Simulation summary

HSE06 gives neutral Va_S (site 1 of 2) in Ge8S3Se5 (space group P1) (32-atom simulation cell) a calculated maximum gap around the Fermi energy of 0.871 eV and a calculated E_LUMO − E_HOMO of 0.871 eV.
DD-RSH-CAM gives AtLa3O4 (space group P4/mmm) a calculated maximum gap around the Fermi energy of 4.496 eV and a calculated E_LUMO − E_HOMO of 4.496 eV.
HSE06 gives neutral Va_Se (site 2 of 2) in Cd2SSe (space group Pmm2) (24-atom simulation cell) a calculated maximum gap around the Fermi energy of 1.525 eV and a calculated E_LUMO − E_HOMO of 1.525 eV.
HSE06 predicts that Mg_Na (6-fold site) in LaNa5O16W4 (space group I41/a) (1 out of 10) has a calculated maximum gap around the Fermi energy of 4.008 eV, a calculated E_LUMO − E_HOMO of 1.728 eV and a total magnetic moment per cell of 1 μ_B.
HSE06 predicts that ZnN6 (space group C2) has a calculated maximum gap around the Fermi energy of 5.256 eV and a calculated E_LUMO − E_HOMO of 5.256 eV.
HSEsol predicts that Pb_Ta in M-gadolinium tantalate (1 out of 4) has a calculated maximum gap around the Fermi energy of 3.569 eV, a calculated E_LUMO − E_HOMO of 0.162 eV, a total magnetic moment per cell of 27 μ_B and a largest local magnetic moment (spin contribution) of 6.939 μ_B.
PBEsol predicts that Fe_Zn (site 2 of 2) in CaO3Zn2 (space group P3m1) (1 out of 8) (remark: doubtful: the moment doesn't fit the electron count, so bands are partly filled on this k-mesh) has a calculated maximum gap around the Fermi energy of 0.629 eV and a calculated E_LUMO − E_HOMO of 0.000 eV.
HSE06 gives a neutral P vacancy (site 1 of 3) in Al7P3As4 (space group R3m) (56-atom cell) (remark: doubtful) a calculated maximum gap around the Fermi energy of 0.630 eV, a total magnetic moment per cell of 0.500 μ_B and a largest local magnetic moment (spin contribution) of 0.048 μ_B.
evGW0@r2SCAN gives Cd7HgS7Se (space group Cm) a calculated maximum gap around the Fermi energy of 1.583 eV and a calculated E_LUMO − E_HOMO of 1.583 eV.
B3PW91 gives neutral Ge_Sn (next to 3 S and 3 Se) in GeSSe3Sn (space group P3m1) (36-atom simulation cell) a calculated maximum gap around the Fermi energy of 1.008 eV and a calculated E_LUMO − E_HOMO of 1.008 eV.
r2SCAN+D3(BJ) predicts that Ga substituting for Mo in wolframite-type MgMoO4 (space group P2/c) (1 in 4) has a calculated maximum gap around the Fermi energy of 1.496 eV and a calculated E_LUMO − E_HOMO of 0.000 eV. Experimentally, MgMoO4 (C2/m) has an optical gap of 4.97 eV (the energy at which the edge's Urbach tails converge, from 100 to 500 K, by optical absorption, on a single crystal).
HISS gives Cd4S3Te (space group R3m) a calculated maximum gap around the Fermi energy of 1.007 eV and a calculated E_LUMO − E_HOMO of 1.007 eV.